Calculated properties

TiAl3-type Pd3In [I4/mmm] (-1% equibiaxial strain in (110)) was studied in r²SCAN+SOC, where its average volume per atom equals 15.9 Å³ per atom.
Within DFT-r2SCAN, ordered RbSbS0.5Te1.5 [P1] is found to have a calculated density of 4.167 g/cc, an average distance from each atom to its closest neighbor of 2.838 angstrom, a length of lattice vector a of 6.643 angstrom, a b-axis length of 7.075 angstrom, a cell length c of 7.614 angstrom and a mean separation ⟨d⟩ between tellurium and its 2 closest neighbors of 2.949 angstrom.
Nb1 Ti1 Zn2 [P4/mmm] (+2% strain along the [100] axis, no transverse cell relaxation) was studied in WC, where its mean density of states in a window of roughly ±0.2 eV centred on EF equals 0.704 states/eV per atom and its mean Fermi velocity ⟨vF⟩ equals 3.693 10⁵ m/s.
Cr3Si-type Mo3Al was studied in TM, where its E_form equals -0.24 eV per atom.
α′-Ag3In [Pm-3m] was studied in DFT-PBEsol, where its e-ph coupling constant equals 0.305 and its electron MFP at 300 K equals 18.47 nm.
SnSi5 [I-4m2] was studied in PET-OMAD-S (machine-learned potential), where its average volume per atom equals 22.1 Å³ per atom.
half-Heusler HfPtGe [F-43m] was studied in DFT-HSE06, where its computed Eg^dir equals 2.075 eV.
Within DFT-r2SCAN, Pb3S2Se [C2/c] is found to have a length of lattice vector a of 7.396 angstrom, a b-axis length of 12.83 angstrom, a cell length c of 7.401 angstrom, a calculated density of 7.670 g/cc, an average distance from each atom to its closest neighbor of 2.984 angstrom and an angle β between the conventional lattice vectors a and c of 109.5 deg.
kesterite Cu2ZnGeS4 was studied in mTASK, where its computed Eg^dir equals 1.668 eV. Experiment gives it a band gap of 2.11 eV (10 K, optical transmission).
Within MACE-MPA-0 (machine-learned potential), Hg2Zn3S3Te2 [R3m] (remark: without LO-TO splitting) is found to have an ω_max(Γ) of 280 cm^-1.
Within DFT-r2SCAN, K1 Sc1 Se2 [R3m] is found to have an E_form of -1.75 eV per atom.
Within DFT-HSE06, La2 O6 Sc1 Y1 [R3] is found to have a longitudinal sound velocity vl (polycrystalline) of 6.019 km/s, a polycrystalline transverse sound velocity of 3.040 km/s and an elastic Debye temperature θD of 410.4 K.